Task: estimate the PBE result for ZrV2H4 (space group I4_1/a, No. 88) (+1.2% equibiaxial strain in (110)).
Answer: volume 8.5 Å³/atom

Task: estimate the PBEsol result for β-lithium phosphate.
Answer: volume 9.6 Å³/atom
As measured, it has a volume of 9.72 Å³/atom (diffraction).

Q: What does PET-OMat-S (machine-learned potential) give for zinc-blende Si0.5Ge0.5 (P = 2 GPa)?
A: The volume is 21.4 Å³/atom.

Task: estimate the MACE-MPA-0+D3(BJ) (machine-learned potential) result for ordered Ge0.5Si0.5O2 (space group P2_1, No. 4).
Answer: volume 15.5 Å³/atom

Q: What does PBEsol give for ordered Y3In0.5Ga0.5C (space group Fm-3m, No. 225)?
A: The volume is 22.6 Å³/atom.

Q: What does PBEsol give for ordered PbZr0.5Ti0.5O3 (space group P4mm, No. 99) (+2.4% equibiaxial strain in (001))?
A: The volume is 13.6 Å³/atom.

Task: estimate the PBE+U result for NaNiOF2 (space group P-1, No. 2).
Answer: volume 15.8 Å³/atom

Q: What does rev-vdW-DF2 give for MgPb2O3 (space group P4mm, No. 99)?
A: The volume is 18.3 Å³/atom.

Q: What does PBEsol give for Ca2H3AsO6 (space group P-62m)?
A: The volume is 10.7 Å³/atom.

Q: What does PBEsol give for CoRuAl2 (space group P4/mmm, No. 123)?
A: The volume is 12.3 Å³/atom.

Task: estimate the SevenNet-0 (machine-learned potential) result for B2 CuZr (+0.5% [110] uniaxial strain).
Answer: volume 17.5 Å³/atom

Task: estimate the PBE+U result for Eu3Pd13B2 (space group P6/mmm).
Answer: volume 17.6 Å³/atom

Task: estimate the vdW-DF-cx result for lead(II) oxide (PbO) (space group Cmce, No. 64) (remark: doubtful: this method may have relaxed the cell to another structure than the given one).
Answer: volume 18.7 Å³/atom
As measured, PbO (P4/nmm) has a volume of 19.83 Å³/atom (295 K, diffraction).

Task: estimate the LDA result for BeGeAs2 (space group R3m, No. 160).
Answer: volume 19.2 Å³/atom

Task: estimate the PET-MAD-S 1.6 (machine-learned potential) result for Pb4SnS3Te2 (space group I4mm, No. 107) (+2% [110] uniaxial strain).
Answer: volume 30.4 Å³/atom

Q: What does WC give for KCaCO3F (space group P-6m2, No. 187) (-2.4% equibiaxial strain in (0001))?
A: The volume is 13.6 Å³/atom.
In experiments on unstrained KCaCO3F (P-6m2), the volume is 14.34 Å³/atom (295 K, diffraction).

Q: What does PBE give for NiFe (space group R-3m)?
A: The volume is 11.3 Å³/atom.
Experimentally, NiFe (P4/mmm) has a volume of 11.49 Å³/atom (diffraction).

Task: estimate the PBEsol result for ordered Hf0.5Ti0.5Si2N4 (space group Pm, No. 6).
Answer: volume 11.8 Å³/atom

Q: What does PBE give for Y9V8Fe2Ge10 (space group Immm, No. 71)?
A: The volume is 18.8 Å³/atom.

Q: What does PBE give for iron chromium sulfide (FeCr2S4) (space group Fd-3m, No. 227) (P = 5 GPa)?
A: The volume is 16.4 Å³/atom.
Experimentally, FeCr2S4 (Fd-3m) at ambient pressure has a volume of 17.85 Å³/atom (diffraction).

Q: What does PBEsol give for VWN2 (space group Pmm2, No. 25)?
A: The volume is 9.3 Å³/atom.

Task: estimate the MACE-MPA-0 (machine-learned potential) result for YGa4N5 (space group C2/m, No. 12).
Answer: volume 11.1 Å³/atom

Q: What does rev-vdW-DF2 give for WPtS2Se2 (space group P3m1, No. 156)?
A: The volume is 20.2 Å³/atom.

Task: estimate the PET-OMAD-S (machine-learned potential) result for CsKSiF6 (space group F-43m, No. 216) (-0.75% [110] uniaxial strain).
Answer: volume 17.4 Å³/atom